DFT results

La2Te3O12 [P21/c] by HSE06 => calculated lowest direct bandgap 3.38 eV, density ρ 5.91 g/cm^3
monoclinic YNa$_{3}$Br$_{6}$ [P2$_{1}$/c] by HSE06 => calculated lowest direct bandgap 5.54 eV
BaIn4O7 [Cmcm] by HSE06 => calculated lowest direct bandgap 2.31 eV, calculated SOC-corrected band gap 2.30 eV
NaBaPdAlS4 [I-4] by HSE06 => calculated lowest direct bandgap 1.97 eV, calculated SOC-corrected band gap 1.90 eV, density ρ 3.87 g/cm^3, energy relative to the most stable decomposition products 68 meV/atom
monoclinic Hf$_{2}$La$_{2}$O$_{7}$ [P2$_{1}$] by HSE06 => calculated lowest direct bandgap 5.99 eV, calculated SOC-corrected band gap 5.94 eV, density ρ 7.90 g/cm^3, energy relative to the most stable decomposition products 44 meV/atom [lab value: Hf2La2O7 (amorphous): optical gap = 5.45 eV (film, indirect, annealed at 900 C, transmittance Tauc plot); Hf2La2O7 (pyrochlore, Fd-3m): density = 7.84 g/cm³]
tetragonal Al$_{2}$Ca$_{3}$O$_{5}$F$_{2}$ [I4/mmm] by HSEsol => calculated lowest direct bandgap 6.44 eV, density ρ 3.69 g/cm^3, energy relative to the most stable decomposition products 47 meV/atom
monoclinic SrSO$_{4}$ [P2$_{1}$/c] by HSE06 => calculated lowest direct bandgap 8.02 eV
rhombohedral ScLi$_{3}$O$_{3}$ [R$\bar{3}$] by HSE06 => calculated lowest direct bandgap 6.75 eV
monoclinic NbNaS$_{6}$ [Cc] by HSE06 => calculated lowest direct bandgap 1.80 eV, calculated SOC-corrected band gap 1.79 eV
Mg2Au3NbO6 [C2/m] by HSE06 => calculated lowest direct bandgap 1.72 eV, calculated SOC-corrected band gap 1.43 eV, density ρ 8.89 g/cm^3, energy relative to the most stable decomposition products 54 meV/atom
MgBeGaF7 [P213] by HSE06 => calculated lowest direct bandgap 8.89 eV, density ρ 2.69 g/cm^3, energy relative to the most stable decomposition products 33 meV/atom
cubic NiScAs [F$\bar{4}$3m] by HSE06 => calculated lowest direct bandgap 1.63 eV, density ρ 6.12 g/cm^3, energy relative to the most stable decomposition products 12 meV/atom
In2SbAs [P41212] by HSE06 => calculated lowest direct bandgap 0.46 eV, calculated SOC-corrected band gap 0.28 eV [lab value: InAs0.50Sb0.50 (alloy, zinc blende, F-43m): band gap = 0.11 eV (film, 5 K, magneto-infrared transmission)]
tetragonal Cd$_{4}$PS$_{2}$Cl [I$\bar{4}$] by HSE06 => calculated lowest direct bandgap 1.95 eV, calculated SOC-corrected band gap 1.94 eV
K3S3Ti [Cmce] by HSE06 => calculated lowest direct bandgap 1.96 eV
tetragonal Ga$_{2}$BaSi$_{2}$Se$_{8}$ [P422] by HSE06 => calculated lowest direct bandgap 2.80 eV
cubic Sc$_{2}$Ge$_{2}$O$_{7}$ [Fd$\bar{3}$m] by r²SCAN => calculated lowest direct bandgap 4.35 eV
tetragonal PdRb$_{2}$Si$_{5}$S$_{12}$ [P4/nbm] by r²SCAN => calculated lowest direct bandgap 1.76 eV
orthorhombic Sc$_{2}$CaS$_{4}$ [Pnma] by HSE06 => calculated lowest direct bandgap 2.26 eV
bismite (Bi$_{2}$O$_{3}$) by HSE06 => calculated lowest direct bandgap 3.69 eV, calculated SOC-corrected band gap 3.27 eV, density ρ 9.08 g/cm^3, energy relative to the most stable decomposition products 7 meV/atom [lab value: band gap = 2.8 eV (approximate), density = 9.371 g/cm³ (α (bismite), X-ray); Bi2O3 (β, tetragonal, P-421c): band gap = 2.58 eV]
monoclinic AlGa$_{3}$In$_{2}$As$_{6}$ [Pc] by HSE06 => calculated lowest direct bandgap 1.26 eV, calculated SOC-corrected band gap 1.14 eV
(As2H4)(H2S)6(As4S4)4 [P1] by HSE06 => calculated lowest direct bandgap 2.70 eV
triclinic HAs$_{3}$O$_{8}$ [P1] by HSE06 => calculated lowest direct bandgap 4.62 eV
orthorhombic MoVAgS$_{4}$ [Cmcm] by HSE06 => calculated lowest direct bandgap 0.95 eV
tetragonal SnAu$_{2}$BaSe$_{4}$ [P422] by HSE06 => calculated lowest direct bandgap 1.44 eV, calculated SOC-corrected band gap 1.23 eV
InAlSe2 [C2/c] by HSE06 => calculated lowest direct bandgap 1.72 eV
orthorhombic GaTl$_{2}$Cl$_{9}$ [C222$_{1}$] by HSE06 => calculated lowest direct bandgap 2.43 eV, calculated SOC-corrected band gap 2.38 eV
trigonal GeSbTe [P3m1] by HSE06 => calculated lowest direct bandgap 0.64 eV
monoclinic Hf$_{2}$Pb$_{3}$O$_{10}$ [P2$_{1}$/c] by HSE06 => calculated lowest direct bandgap 1.11 eV, calculated SOC-corrected band gap 1.13 eV
orthorhombic HgRb$_{2}$H$_{4}$ [Pnma] by r2SCANh => calculated lowest direct bandgap 4.59 eV, calculated SOC-corrected band gap 4.40 eV, density ρ 4.37 g/cm^3
tetragonal Zn$_{6}$O$_{5}$F$_{2}$ [I$\bar{4}$m2] by r²SCAN => calculated lowest direct bandgap 1.54 eV
LuIn3O6 [R3] by HSE06 => calculated lowest direct bandgap 3.54 eV, calculated SOC-corrected band gap 3.43 eV